{"compound": "trigonal NH₄Sn₂I₅", "space_group": "#157", "method": "HSE06", "calculated smallest valence-to-conduction band separation at the same k-point [eV]": 2.16}
{"compound": "monoclinic Tl₂Te₃ (dithallium tritelluride)", "space_group": "#9", "method": "HSE06", "calculated smallest valence-to-conduction band separation at the same k-point [eV]": 1.22, "experiment": "Tl2Te3 (C2/c): band gap = 0.7 eV (single crystal, conductivity and Hall effect)"}
{"compound": "PdF4", "space_group": "Fdd2", "method": "HSE06", "calculated smallest valence-to-conduction band separation at the same k-point [eV]": 2.98}
{"compound": "orthorhombic ZrGeTe₄", "space_group": "#36", "method": "PBE", "calculated smallest valence-to-conduction band separation at the same k-point [eV]": 0.55}
{"compound": "KMgI3", "space_group": "P63/m", "method": "HSE06", "calculated smallest valence-to-conduction band separation at the same k-point [eV]": 4.41}
{"compound": "Li2IBr", "space_group": "Pmc21", "method": "HSE06", "calculated smallest valence-to-conduction band separation at the same k-point [eV]": 5.48}
{"compound": "AgAs4O6Br", "space_group": "R3m", "method": "rev-vdW-DF2", "calculated smallest valence-to-conduction band separation at the same k-point [eV]": 2.42}
{"compound": "monoclinic LiMnO₂ (lithium manganese(III) oxide)", "space_group": "#15", "method": "HSE06", "calculated smallest valence-to-conduction band separation at the same k-point [eV]": 3.08}
{"compound": "orthorhombic SrIF (strontium fluoroiodide)", "space_group": "#62", "method": "HSEsol", "calculated smallest valence-to-conduction band separation at the same k-point [eV]": 5.16, "calculated E_g (with SOC) [eV]": 5.03, "density [g/cm^3]": 4.74, "decomposition energy (negative if stable) [meV atom⁻¹]": 44}
{"compound": "monoclinic TiMgBa₃SiO₈", "space_group": "#8", "method": "r2SCANh", "calculated smallest valence-to-conduction band separation at the same k-point [eV]": 6.12, "density [g/cm^3]": 5.13, "decomposition energy (negative if stable) [meV atom⁻¹]": 46}
{"compound": "orthorhombic AuRbSe", "space_group": "#51", "method": "HSE06", "calculated smallest valence-to-conduction band separation at the same k-point [eV]": 2.43}
{"compound": "baddeleyite titania", "method": "r2SCANh", "calculated smallest valence-to-conduction band separation at the same k-point [eV]": 3.67, "density [g/cm^3]": 4.61, "decomposition energy (negative if stable) [meV atom⁻¹]": 47, "experiment": "density = 4.72 g/cm³ (akaogiite); TiO2 (anatase, I41/amd): smallest direct gap = 3.98 eV (experiment quoted from earlier work)"}
{"compound": "triclinic PbAsF₇", "space_group": "#2", "method": "HSE06", "calculated smallest valence-to-conduction band separation at the same k-point [eV]": 6.18}
{"compound": "orthorhombic HgIBr (mercury(II) bromide iodide)", "space_group": "#19", "method": "HSE06", "calculated smallest valence-to-conduction band separation at the same k-point [eV]": 2.90, "experiment": "HgIBr (alloy, Cmc21): band gap = 2.7 eV (approximate absorption edge from UV-vis diffuse reflectance)"}
{"compound": "trigonal Bi₂MnMgCa", "space_group": "#164", "method": "HSE06", "calculated smallest valence-to-conduction band separation at the same k-point [eV]": 1.01, "density [g/cm^3]": 6.04}
{"compound": "monoclinic CaF₂·4H₂O", "space_group": "#5", "method": "r2SCAN+D3", "calculated smallest valence-to-conduction band separation at the same k-point [eV]": 6.66}
{"compound": "monoclinic BiLaRa₂O₆", "space_group": "#12", "method": "HSE06", "calculated smallest valence-to-conduction band separation at the same k-point [eV]": 3.73}
{"compound": "tetragonal Mn₂LiBO₄", "space_group": "#121", "method": "HSE06", "calculated smallest valence-to-conduction band separation at the same k-point [eV]": 4.42}
{"compound": "tetragonal ScLaN₂", "space_group": "#129", "method": "HSE06", "calculated smallest valence-to-conduction band separation at the same k-point [eV]": 0.92, "density [g/cm^3]": 5.66, "decomposition energy (negative if stable) [meV atom⁻¹]": 164}
{"compound": "Mn3O2S", "space_group": "C2221", "method": "PBE", "calculated smallest valence-to-conduction band separation at the same k-point [eV]": 1.08}
{"compound": "triclinic LiMgBO₃ (lithium magnesium borate)", "space_group": "#2", "method": "HSE06", "calculated smallest valence-to-conduction band separation at the same k-point [eV]": 6.92}
{"compound": "hexagonal BI₃ (boron iodide)", "space_group": "#176", "method": "HSE06", "calculated smallest valence-to-conduction band separation at the same k-point [eV]": 3.73}
{"compound": "RbBaSb", "space_group": "P63/mmc", "method": "HSE06", "calculated smallest valence-to-conduction band separation at the same k-point [eV]": 1.14}
{"compound": "cubic PtCeBa₂O₆", "space_group": "#225", "method": "HSE06", "calculated smallest valence-to-conduction band separation at the same k-point [eV]": 3.23}